Simulation summary

compound, space group, system, experimental value, functional, remark, theoretical band gap Eg [eV]
V3Co2, C2/c, on the lattice of Mn3Co2, -, HSEsol, -, 0.00
2H-YCuO₂, -, -, YCuO2 (phase not stated): optical gap = 3.5 eV, MN15-L, -, 2.89
In2SSe2, Immm, on the lattice of Sc2SSe2, -, SCAN, doubtful: the gap is so narrow that the bands may be crossed or inverted, 0.14
TaCoNiAl5, Pmm2, -, -, AM05, -, 0.00
hexagonal WO₃, "P6/mmm, hexagonal", -, "WO3 (P6/mmm): band gap = 2.81 eV (nanostructure, UV-vis diffuse reflectance)", GLLB-SC, -, 2.20
Cu₂In₃Si₂, "C2/m, monoclinic", -, -, hybrid DFT (HSE06), doubtful: it relaxed to a cell whose proportions differ from the given one's by over 8%, 0.00
BaGe₂, "P6/mmm, hexagonal", lattice parameters set to BaSi₂ values, "unstrained BaGe2 (orthorhombic, Pnma): band gap = 1.0 eV", OFR2, -, 0.00
Y₃Co₂Sn₄, "P6̄, hexagonal", -, -, DFT-PBEsol, -, 0.00
In₄P₂BiSb, "Pmm2, orthorhombic", -0.5% [100] uniaxial strain, -, AM05, -, 0.00
SnZrMoSe₆, "P3m1, trigonal", -, -, hybrid DFT (HSE06), -, 0.00
Tl₂InBi₃, "P4/mmm, tetragonal", -, -, DFT (LDA), -, 0.00
La₁₂PdAuIn₄, "P6̄2m, hexagonal", "(0001) biaxial strain, ε = -1.5%", -, hybrid DFT (HSE06), -, 0.00
CdSc₂SnO₆, "R3, rhombohedral", -, -, QSGW, -, 5.37
cubic inverse perovskite Ca₃GeO, -, -, "Ca3GeO (Imma): optical gap = 0.8 eV (from a Tauc plot for a direct gap, at room temperature, by diffuse reflectance, on a pressed powder)", hybrid DFT (HSE06), -, 0.53
La₄OsRhFe₂Si₈, "Cm, monoclinic", "(001) biaxial strain, ε = +1.5%", -, hybrid DFT (HSE06), -, 0.00
MoSe₂, "P6̄m2, hexagonal", at a pressure of 2 GPa, "MoSe2 (2H, P63/mmc) at ambient pressure: band gap = 1.14 eV (single crystal, 300 K, photoluminescence)", evGW0@PBEsol, -, 1.16
HoCoC, P42/mmc, at 2.5 GPa, -, DFT-PBEsol, -, 0.00
Au₄CdHgBr₈, "Amm2, orthorhombic", -, -, ωB97X, -, 7.07
PbPdSe2O6, C2/c, -, -, WC, -, 1.37
Na₃CrH₆, "C2/m, monoclinic", -, -, PBEsol+DMFT, -, 3.12
Hf₂Zr₇C₆, "P1, triclinic", -, -, hybrid DFT (HSE06), -, 0.00
LaAu2InO4, C2/m, -, -, DSH, -, 2.93
In₃GaP₃Sb, "Cm, monoclinic", -3% [010] uniaxial strain, -, TM, -, 0.00
In₂Ga₃Al₃N₈, "P3m1, trigonal", -, -, r2SCANh, -, 2.13